DFT results

Pt<sub>6</sub>VZr [P4/mmm], neutral Zr vacancy (Vac<sub>Zr</sub>), 32-atom supercell
functional: r2SCAN
density of states within about 0.4 eV of the Fermi level: 0.712 states/eV per atom
spin polarisation near the Fermi level: 32.49 %
largest spin moment on one atom: 1.562 μB

AuCu<sub>2</sub>Ni<sub>8</sub> [C2/m]
functional: EAM (force field)
shear modulus (Hill average): 65.04 GPa
Young's modulus (Hill average): 171.0 GPa
highest zone-centre vibration of the computed cell: 291.9 cm⁻¹
energy of mixing from Ni8Cu3 and Ni8Au3 in the C2/m structure: -10.24 meV/atom
Poisson's ratio (Hill average): 0.315
longitudinal speed of sound in a polycrystal: 4.818 km/s

copper selenophosphate [P-43m], As at the Se position (As<sub>Se</sub>), on 1 of 16 sublattice sites
functional: HSE06
density of states within about 0.4 eV of the Fermi level: 0.221 states/eV per atom

Cu<sub>8</sub>Y<sub>3</sub>Mg [Cm], neutral Y vacancy (V<sub>Y</sub>) (next to 12 Cu, 1 Mg and 3 Y), 36-site supercell, all Δμ = 0 relative to the elemental phases
functional: vdW-DF2
remark: doubtful: it includes the strain energy of another functional's geometry
formation energy: -0.25 eV

AlIn<sub>2</sub>Sc<sub>3</sub>N<sub>6</sub> [P2/m], neutral In vacancy (V<sub>In</sub>), 24-site supercell, all Δμ = 0 relative to the elemental phases
functional: r2SCAN
formation energy: 4.64 eV

Mg8Ru3RhIr2Au2 [Pm]
functional: r2SCAN
energy of mixing from Mg4Rh2IrAu and Mg4Ru2IrAu in the R-3m structure: -0.608 meV/atom

Al<sub>2</sub>PtBa [Cmcm], neutral Al on the Pt site (Al<sub>Pt</sub>), 32-atom supercell
functional: r2SCAN
mean outward shift of the defect site's first shell of neighbours: 0.096 Å
largest shift of a host atom: 0.140 Å

barium carbide [C2/c], Sr at the Ba position (Sr<sub>Ba</sub>), on 1 of 8 sublattice sites
functional: r2SCAN
lattice constant a: 7.591 Å
lattice constant b: 4.654 Å
lattice constant c: 8.324 Å
mean distance from the doped site to its 8 nearest neighbours: 2.921 Å
change in volume per atom: -1.888 %

ordered LaPd<sub>2</sub>In<sub>0.5</sub>Al<sub>1.5</sub> [C222], neutral Al on the La site (Al<sub>La</sub>), 30-site supercell, all Δμ = 0 relative to the elemental phases
functional: HSE06
remark: doubtful: it includes the strain energy of another functional's geometry
formation energy: 2.74 eV

AlAg<sub>2</sub>Te<sub>3</sub>(010) surface [Cc], t<sub>film</sub> = 6.6 Å
functional: HISS
density of states within about 0.2 eV of the Fermi level: 0.509 states/eV per atom

Zn<sub>2</sub>Cd<sub>5</sub>Se<sub>7</sub> [Cm], S at the Se position (S<sub>Se</sub>) (site 1 of 7), on 1 of 21 sublattice sites
functional: PBEsol
substitution energy: -0.18 eV

AuPd<sub>3</sub>Ca<sub>2</sub>Si<sub>4</sub> [P-4m2], In at the Au position (In<sub>Au</sub>), on 1 of 4 sublattice sites
functional: HSE12s
density of states within about 0.4 eV of the Fermi level: 0.353 states/eV per atom

SnSr<sub>2</sub>(001) surface [Pnma], t<sub>film</sub> = 20.0 Å
functional: r2SCAN
surface energy: 0.57 J/m2

calcium nitride [P-3m1]
functional: WC
remark: doubtful: it includes the strain energy of another functional's geometry
formation energy: -1.06 eV/atom
experimental value: Ca3N2 (Ia-3): formation enthalpy -431 kJ/mol, or -0.8934 eV/atom (single crystal, 298 K)

uranium dibismuthide(100) surface [P4/nmm], t<sub>film</sub> = 8.8 Å
functional: LDA
remark: not the ground state
density of states within about 0.2 eV of the Fermi level: 3.271 states/eV per atom
spin polarisation near the Fermi level: 79.63 %
largest spin moment on one atom: 2.277 μB

ordered Zr<sub>0.5</sub>Ti<sub>0.5</sub>O<sub>2</sub>(100) surface [P-42<sub>1</sub>m], t<sub>film</sub> = 9.4 Å
functional: LDA+U
calculated band gap: 2.96 eV
experimental value: bulk Zr0.5Ti0.5O2 (alloy, Pbcn): band gap 3.65 eV (diffuse reflectance at room temperature)

Pd3In [Pm-3m], Ag substituting for In, 1 in 8
functional: r2SCAN-L
density of states within about 0.4 eV of the Fermi level: 0.771 states/eV per atom

Pt<sub>5</sub>ZrAs [P4/mmm]
functional: r2SCAN+rVV10
density of states within about 0.4 eV of the Fermi level: 0.400 states/eV per atom

PdCo<sub>2</sub>Si<sub>2</sub>(100) surface [P4/mbm], t<sub>film</sub> = 6.6 Å
functional: PBEsol+SOC
calculated band gap: 0.00 eV

ordered Cd<sub>0.5</sub>Zn<sub>0.5</sub>S<sub>0.375</sub>Se<sub>0.625</sub> [P3m1]
functional: PET-MAD-S 1.6 (machine-learned potential)
bulk modulus: 58 GPa

ordered In<sub>0.5</sub>Ga<sub>0.5</sub>P<sub>0.5</sub>As<sub>0.5</sub>(100) surface [Pmm2], t<sub>film</sub> = 10.1 Å
functional: HSE06
ionization potential: 5.35 eV

Ge<sub>5</sub>Si(010) surface [P2<sub>1</sub>/m], H-terminated 6.0 Å slab
functional: r2SCAN
electron affinity: 3.05 eV

BaLiBO<sub>3</sub> [P2<sub>1</sub>/c], Na at the Li position (Na<sub>Li</sub>), on 1 of 4 sublattice sites
functional: r2SCAN+rVV10
calculated widest gap near the Fermi level: 4.930 eV
calculated gap between filled and empty levels: 4.930 eV

Hf6N5 [C2/m], (110) surface, 4.6 Å film
functional: r2SCAN
density of states within about 0.2 eV of the Fermi level: 0.533 states/eV per atom

AlPtMnTi(110) surface [F-43m], t<sub>film</sub> = 8.5 Å
functional: r2SCAN+rVV10
largest spin moment on one atom: 4.199 μB

In<sub>3</sub>Cu<sub>8</sub>Ag [P3m1], neutral Cu vacancy (V<sub>Cu</sub>) (site 2 of 4), 36-atom supercell
functional: HSE06
density of states within about 0.4 eV of the Fermi level: 0.253 states/eV per atom

NiSc<sub>4</sub>CaO<sub>8</sub> [R3m], neutral Ni vacancy (V<sub>Ni</sub>), 56-atom supercell
functional: EV93
net spin moment of the cell: 3.998 μB
largest spin moment on one atom: 1.577 μB

ordered Cd<sub>0.875</sub>Hg<sub>0.125</sub>S<sub>0.75</sub>Te<sub>0.25</sub> [P3m1], neutral S vacancy (V<sub>S</sub>) (site 6 of 6), 48-site supercell, all Δμ = 0 relative to the elemental phases
functional: optB88-vdW
remark: doubtful: it includes the strain energy of another functional's geometry
formation energy: 2.02 eV

Os<sub>2</sub>YSi<sub>2</sub>(100) surface [I4/mmm], t<sub>film</sub> = 6.2 Å
functional: LDA
remark: doubtful: it includes the strain energy of another functional's geometry
surface energy: 2.73 J/m2

MnCa<sub>2</sub>Br<sub>6</sub> [C2/m]
functional: optPBE-vdW
remark: doubtful: it includes the strain energy of another functional's geometry
formation energy: -1.93 eV/atom

Fe3GeTe2 [P63/mmc]
functional: rVV10
density of states within about 0.4 eV of the Fermi level: 0.824 states/eV per atom
spin polarisation near the Fermi level: -21.46 %
largest spin moment on one atom: 2.459 μB
experimental value: ordered moment 1.625 μB (for Fe, saturation moment per Fe at 0 K)

ordered Hf<sub>0.8</sub>Zr<sub>0.2</sub>S<sub>1.6</sub>Te<sub>0.4</sub> [C2/m], two-dimensional crystal, number of layers: 2
functional: r2SCAN+D3(BJ)
calculated smallest direct gap: 0.234 eV